DFT results

- Bi1 I6 Sb1, ultrathin sheet, uniaxial strain of -1% parallel to the shortest primitive vector: PBE E_vac − E_VBM 6.33 eV
- orthorhombic Cu3Ge, shear strain of +3.6% between the [001] and [100] directions: PBEsol mean nearest-neighbour (NN) spacing 2.526 angstrom, shortest Ge–X distance (X in the first shell) 2.524 angstrom, distance from Ge to its farthest first-shell neighbor 2.648 angstrom
- B1 Nb1 Pb2 [R3m, rhombohedral]: PBEsol density of states within about 0.2 eV of the Fermi energy 0.514 states/eV per atom, average band velocity magnitude at EF 4.776 10⁵ m/s
- Ge2 N4 Si1 [P2_1/m, monoclinic], (001) plane strained biaxially by +1.5%: SevenNet-l3i5 (machine-learned potential) elastic strain energy 5.362 meV per atom, average in-plane stress (tensile positive) 4.781 GPa
- Fe1 Si2 V1 [P2_1, monoclinic]: WC density of states within about 0.2 eV of the Fermi energy 0.824 states/eV per atom
- rock-salt TiC [Fm-3m, cubic]: PBEsol ν_VRH 0.214, polycrystalline longitudinal elastic wave velocity vl 10.15 km s⁻¹, transverse wave speed cT in a polycrystalline solid 6.124 km s⁻¹, Debye temperature derived from elastic moduli 938.7 K, average band velocity magnitude at EF 5.611 10⁵ m/s; vs expt.: Poisson's ratio 0.19 (ceramic, 298 K, hot-pressed, pulse echo overlap), longitudinal speed of sound 10.09 km/s (ceramic, 96% dense, pulse-echo ultrasonic), transverse speed of sound 6.1 km/s (ceramic, 96% dense, pulse-echo ultrasonic), Debye temperature 841 K
- Bi1 Sb1 [P4/mmm, tetragonal], relaxed from P4/mmm: r2SCAN a-axis lattice constant 4.500 angstrom, lattice parameter c 3.174 angstrom, mass per unit volume 8.544 g/cm^3, mean nearest-neighbour (NN) spacing 3.174 angstrom, smallest separation between any bismuth atom and another atom 3.174 angstrom; vs expt.: Bi1 Sb1 (R-3m): density 8.392 g/cm³ (284.15 K, specific gravity of Bi-Sb alloy)
- CoAg3 [P-6m2]: PBE magnetic moment 0.45 μ_B/atom
- Mg [Im-3m, cubic]: PBE mass per unit volume 1.765 g/cm^3, mean nearest-neighbour (NN) spacing 3.097 angstrom, a-axis lattice constant 3.576 angstrom, average nearest-neighbor distance at the 8-coordinate Mg site 3.097 angstrom; vs expt.: Mg (HCP, P63/mmc): density 1.74 g/cm³ (298 K)
- I1 Te1 Y1, ultrathin sheet, in the BiTeI lattice: WC+SOC electron band mass 0.64 m_0
- Ge1 Mg1 O2 [Cmc2_1, orthorhombic]: MACE-MPA-0 (machine-learned potential) (remark: doubtful: it relaxed to a cell whose proportions differ from the given one's by over 8%) formation energy from the elements -1.79 eV per atom
- N2 Pb2 Zn1 [I4/mmm, tetragonal]: PBEsol a-axis lattice constant 3.886 angstrom, lattice parameter c 11.88 angstrom, mass per unit volume 9.396 g/cm^3, mean nearest-neighbour (NN) spacing 2.014 angstrom
- Cl6 Cs1 Na1 Pb2 [P4/mmm, tetragonal]: HSE06@PBE calculated band gap 2.54 eV
- Al2 As1 Sb1 [R3m, rhombohedral]: PBE+D3(BJ) lowest ω_opt(Γ) (< 0 if imaginary) 58.50 cm-1
- 4H-SiC, +2% (11-20) biaxial strain, out-of-plane dimension fixed: PBE0@PBE calculated minimum direct energy gap 4.914 eV; vs expt.: unstrained SiC (3C, F-43m): smallest direct gap 6.0 eV (298 K)
- Al4PAs3 [Cm], on the lattice of Ga4PAs3: r2SCAN mh* (harmonic average over directions) 0.291 m_0
- MnI2 [P-3m1]: LDA+U (remark: not the ground state) highest spin moment of any atom 4.555 Bohr magnetons; vs expt.: ordered moment 4.6 μB (CdI2 type, for Mn, helimagnetic phase)
- Al1 Co2 Ta1 [P4/mmm, tetragonal]: r2SCAN lowest ω_opt(Γ) (< 0 if imaginary) 145.7 cm-1
- RbCaInP2 [P-4m2], -1.2% biaxial strain in the (001) plane: PBEsol (remark: without LO-TO splitting) highest phonon wavenumber at q = 0 (without LO–TO splitting) 325 cm-1
- K1 La1 O6 Ti2 [Fm-3m, cubic]: PBE (remark: doubtful) mh* (harmonic average over directions) 1.274 m_0, C11 319.4 GPa, ν_VRH 0.253, polycrystalline longitudinal elastic wave velocity vl 7.902 km s⁻¹
- rutile TiO2 [P4_2/mnm, tetragonal]: PBEsol (remark: doubtful) electron band mass 0.84 m_0; vs expt.: TiO2 (anatase, I41/amd): electron mass 1 m_e (single crystal)
- wurtzite InAs [P6_3mc, hexagonal]: PBEsol volume 28.3 Å³/atom; vs expt.: InAs (F-43m): volume 27.79 Å³/atom (diffraction)
- InGaAlP3 [Cm], -0.75% biaxial strain in the (100) plane: PBE distance from Ga to its farthest first-shell neighbor 2.395 angstrom, relative change in the (100) interplanar spacing 0.455 %
- BiIn3O6 [R3]: HSE06 calculated minimum direct energy gap 3.459 eV